* beta-Ta2H: r2SCAN meta-GGA ε2 at 3 eV excluding the intraband (Drude) term 16, ε2 at 5 eV excluding the intraband (Drude) term 16
* rhombohedral Al1 C1 Cr2 (#166): r2SCAN meta-GGA (remark: metallic, and in good metals electrons carry most of the heat) Pugh ratio (K/G) 1.52, longitudinal acoustic velocity 7.40 km/s, transverse sound velocity 4.38 km/s, average elastic wave velocity vm 4.85 km/s, T_Debye 634 K, minimum lattice thermal conductivity κ_min 1.7 W/(m K); vs observed: Al1 C1 Cr2 (211 MAX phase, P63/mmc): Debye temperature 644 K (from elastic constants); Al1 C1 Cr2 (P63/mmc): longitudinal speed of sound 8 km/s (approximate, from two later studies), transverse speed of sound 4.45 km/s (polycrystal, ultrasonic speeds of sound)